As measured, FeCr2S4 (Fd-3m) has an ordered moment of 3.69 μB (for Fe, at 4 K, by neutron diffraction, on a powder). Within vdW-DF, iron chromium sulfide (FeCr2S4) (Fd-3m) is found to have a mean density of states in a window of roughly ±0.4 eV centred on EF of 0.442 states/eV per atom, a spin polarization around the Fermi energy of 81.13 % and a largest local spin magnetic moment μ_spin of 2.899 μ_B.

Within MACE-MPA-0 (machine-learned potential), AlB3N2P2 (Cm) is found to have a formation energy from the elements of -0.44 eV/atom.

A two-dimensional structure of ε-gallium telluride (P-6m2) (N = 2 layers) was studied in rev-vdW-DF2, where its mean distance to the closest neighbouring atom equals 2.571 Å, its z_max − z_min of the atomic positions equals 13.41 Å and its mean interlayer spacing ⟨d⟩ equals 8.404 Å.

the CSi7(11-20) surface (R3m) (thickness t = 3.7 Å) was studied in PET-OMat-S (machine-learned potential), where its surface energy σ equals 0.84 J/m².

A neutral Al-on-In antisite in InAlN2 (P3m1) (36-atom cell, from the pure elements) was studied in PET-OMat-S (machine-learned potential), where its ΔEf equals -3.24 eV.

The (001) surface plane of RuNiGe2 (ruthenium nickel germanide) (P21) (thickness t = 4.7 Å) was studied in PBE (remark: doubtful: it includes the strain energy of another functional's geometry), where its surface energy σ equals 1.07 J/m².

the β-Bi2Pd(100) surface (thickness t = 5.0 Å) was studied in PBE, where its surface energy σ equals 0.56 J/m².

Within PBE, substitutional aluminum on the silicon site (Al_Si) in WSiC2 (P63mc) (on 1 of 8 sublattice sites) is found to have a mean density of states in a window of roughly ±0.4 eV centred on EF of 0.365 states/eV per atom.

In experiments on bulk TlBr (Pm-3m), the smallest direct gap is 3.05 eV (optical). the rock salt thallium bromide(110) surface (thickness t = 13.9 Å) was studied in PW91, where its calculated minimum direct band gap equals 2.443 eV.

Experiment gives AlAs (F-43m) a volume of 22.67 Å³/atom (diffraction). Within PBEsol, zinc-blende AlAs (F-43m) is found to have a mean atomic volume of 22.9 Å³ per atom.

The (11-20) surface of InBP2 (R3m) (5.4 Å film) was studied in PBEsol, where its electron affinity χ equals 4.10 eV.

Substitutional indium on the germanium site (In_Ge) in GeCS4 (I-4) (on 1 of 5 sublattice sites) was studied in r2SCAN, where its calculated largest energy gap near the Fermi level equals 2.096 eV and its calculated ε(lowest unoccupied) − ε(highest occupied) equals 0.000 eV.

Within r2SCAN, ordered Mg0.5Cd0.5S (Cm) is found to have a mean electronic dielectric constant ε∞ of 4.499 and a long-wavelength index of refraction (isotropic average) of 2.121.

When ScAlO3 (perovskite, Pnma) is measured, the density is 4.28 g/cm³. scandium aluminate (ScAlO3) (R3c) was studied in PBEsol, where its lattice parameter along the a axis equals 5.070 Å, its unit cell dimension c equals 13.14 Å, its density ρ equals 4.085 g/cm^3, its mean distance to the closest neighbouring atom equals 1.913 Å and its mean bond length at the Al site for 6-fold coordination equals 1.921 Å.

A neutral H interstitial in L-SbOF (Pnma) (24-atom cell, from the pure elements) was studied in PBE+D3(BJ), where its ΔEf equals 1.35 eV.

ordered Ta0.5Nb0.5 (Cmmm) was studied in optB88-vdW, where its mean density of states in a window of roughly ±0.2 eV centred on EF equals 1.396 states/eV per atom and its Fermi velocity averaged over the Fermi surface equals 5.419 10⁵ m/s.

Within PBEsol, Mg2CdZnO4 (magnesium cadmium zinc oxide) (Pm) is found to have a bulk elastic modulus of 121 GPa.

Li6Sb2SeS5 (P1) was studied in PBE, where its harmonic average of the effective mass of holes over crystal directions equals 1.056 mₑ and its mixing energy relative to Li3SbS3 and Li3SbSe3 in the R-3 structure equals 2.585 meV atom⁻¹.

The (100) surface of FeNiB2 (Pmn21) (7.7 Å film) was studied in RPBE (remark: doubtful: it includes the strain energy of another functional's geometry), where its surface energy σ equals 2.72 J/m².

SnCrO4 (tin chromium oxide) (Cmmm) was studied in PBEsol, where its mean density of states in a window of roughly ±0.4 eV centred on EF equals 0.318 states/eV per atom, its spin polarization around the Fermi energy equals 99.99 % and its largest local spin magnetic moment μ_spin equals 2.044 μ_B.

The (110) surface plane of lithium (Li) (Im-3m) (thickness t = 7.3 Å) was studied in PBE, where its mean density of states in a window of roughly ±0.2 eV centred on EF equals 0.526 states/eV per atom.

Experiment gives NiSb2 (Pnnm) a formation enthalpy of -74.1 kJ/mol, or -0.256 eV/atom (ε). Within PBE, NiSb2 (Pnnm) (remark: doubtful: it includes the strain energy of another functional's geometry) is found to have a formation energy from the elements of -0.18 eV/atom.

The (0001) surface of Ru3Ga (P63/mmc) (6.5 Å film) was studied in PBEsol, where its mean distance to the closest neighbouring atom equals 2.599 Å, its extent of the slab's atomic coordinates along the surface normal equals 4.764 Å and its shortest interatomic distance equals 2.572 Å.

the WTeO6(10-10) surface (R-3) (thickness t = 7.3 Å) was studied in r2SCAN, where its E_vac − E_VBM equals 8.21 eV.